Computed values

SevenNet-0+D3(BJ) (machine-learned potential) predicts that InScN<sub>2</sub> [R-3m] (remark: without LO-TO splitting) has a highest phonon wavenumber at q = 0 (without LO–TO splitting) of 559 cm⁻¹.

MACE-MPA-0+D3(BJ) (machine-learned potential) predicts that In3GaP4 [P-43m] (-3% uniaxial strain along [110]) (remark: without LO-TO splitting) has a highest phonon wavenumber at q = 0 (without LO–TO splitting) of 336 cm⁻¹.

PET-OMAD-S (machine-learned potential) predicts that ZnN<sub>2</sub>H<sub>4</sub>S [P2<sub>1</sub>] (remark: without LO-TO splitting) has a highest phonon wavenumber at q = 0 (without LO–TO splitting) of 3322 cm⁻¹.

PET-OMat-S (machine-learned potential) gives MnCdB4H16 [Cmm2] (remark: without LO-TO splitting) a highest phonon wavenumber at q = 0 (without LO–TO splitting) of 2525 cm⁻¹.

In the lab, AlN (F-43m) shows a highest zone-centre phonon of 646 cm⁻¹ (film, infrared spectroscopic ellipsometry). r²SCAN predicts that AlN [P-6m2] (remark: without LO-TO splitting) has a highest phonon wavenumber at q = 0 (without LO–TO splitting) of 389 cm⁻¹.

PET-OMat-S (machine-learned potential) predicts that Ag2PdBr4 [P4/mmm] (remark: without LO-TO splitting) has a highest phonon wavenumber at q = 0 (without LO–TO splitting) of 255 cm⁻¹.

LDA predicts that alpha-alane (AlH<sub>3</sub>) (remark: without LO-TO splitting) has a highest phonon wavenumber at q = 0 (without LO–TO splitting) of 1880 cm⁻¹.

PET-MAD-S 1.6 (machine-learned potential) gives PtCs<sub>2</sub>Br<sub>3</sub>F<sub>3</sub> [Fmm2] (remark: without LO-TO splitting) a highest phonon wavenumber at q = 0 (without LO–TO splitting) of 538 cm⁻¹.

GGA-PBEsol gives Al<sub>4</sub>GaP<sub>5</sub> [Imm2] (remark: without LO-TO splitting) a highest phonon wavenumber at q = 0 (without LO–TO splitting) of 447 cm⁻¹.

GGA-PBEsol gives Ga2Al2PAs3 [P-4m2] (-1% biaxial strain in the (001) plane) (remark: without LO-TO splitting) a highest phonon wavenumber at q = 0 (without LO–TO splitting) of 425 cm⁻¹.

In experiments on NiS (R3m), the highest zone-centre phonon is 370 cm⁻¹ (Raman). GGA-PBEsol predicts that α-NiS (remark: without LO-TO splitting) has a highest phonon wavenumber at q = 0 (without LO–TO splitting) of 290 cm⁻¹.

SevenNet-l3i5 (machine-learned potential) predicts that PbGeSiO<sub>6</sub> [P2] (remark: without LO-TO splitting) has a highest phonon wavenumber at q = 0 (without LO–TO splitting) of 1049 cm⁻¹.